{"formula": "Ga2PSb", "sg": "R3m, No. 160", "case": "-1.2% biaxial strain in the (11-20) plane", "xc": "PET-MAD-S 1.6 (machine-learned potential)", "volume [Å³/atom]": 24.0}
{"formula": "CdHgSTe", "sg": "Pmm2", "case": "+2% biaxial strain in the (001) plane", "xc": "Stillinger-Weber (force field)", "volume [Å³/atom]": 29.6}
{"formula": "NbTi2MoC4", "sg": "Cmm2", "xc": "DFT (LDA)", "volume [Å³/atom]": 10.5}
{"formula": "rhombohedral NbKO3", "sg": "R3m, No. 160", "xc": "DFT-PBEsol", "volume [Å³/atom]": 12.8, "experiment": "NbKO3 (P4mm): volume 12.98 Å³/atom (diffraction)"}
{"formula": "In3Ga2AlSb6", "sg": "P3m1", "case": "P3m1 order with 12% unlike pairs", "xc": "DFT-PBEsol", "volume [Å³/atom]": 31.7}
{"formula": "GeSi4", "sg": "Cm, No. 8", "xc": "GFN1-xTB (tight binding)", "volume [Å³/atom]": 22.4}
{"formula": "NiAl", "sg": "R-3m", "case": "started as C2/m", "xc": "DFT-PBEsol", "volume [Å³/atom]": 12.2, "experiment": "NiAl (Pm-3m): volume 11.96 Å³/atom (diffraction)"}
{"formula": "In2AsSb", "sg": "P-4m2, No. 115", "xc": "DFT-PBE", "volume [Å³/atom]": 33.0}
{"formula": "MoW3Te8", "sg": "Imm2, No. 44", "xc": "rev-vdW-DF2", "volume [Å³/atom]": 25.4}
{"formula": "InBPSb", "sg": "Pmm2, No. 25", "xc": "DFT (LDA)", "volume [Å³/atom]": 20.7}
{"formula": "MoWS3Se", "sg": "P3m1, No. 156", "case": "-4.5% uniaxial strain along [0001]", "xc": "PET-OMat-S+D3(BJ) (machine-learned potential)", "volume [Å³/atom]": 17.4}
{"formula": "Cu6PtCo", "sg": "P-6m2, No. 187", "case": "-1.5% biaxial strain in the (0001) plane", "xc": "MACE-MPA-0 (machine-learned potential)", "volume [Å³/atom]": 12.2}
{"formula": "RuNi2CoSi4", "sg": "Pm, No. 6", "case": "at 6 GPa", "xc": "DFT-PBEsol", "volume [Å³/atom]": 11.8}
{"formula": "Fe2BaP2O8", "sg": "P-1, No. 2", "case": "+1.6% uniaxial strain along [010]", "xc": "DFT-PBE", "volume [Å³/atom]": 12.7}
{"formula": "Sc2GaH9", "sg": "P-3m1, No. 164", "xc": "DFT-PBE", "volume [Å³/atom]": 13.2}
{"formula": "Pd", "sg": "Im-3m", "xc": "vdW-DF2", "volume [Å³/atom]": 17.3, "experiment": "Pd (Fm-3m): volume 14.71 Å³/atom (diffraction)"}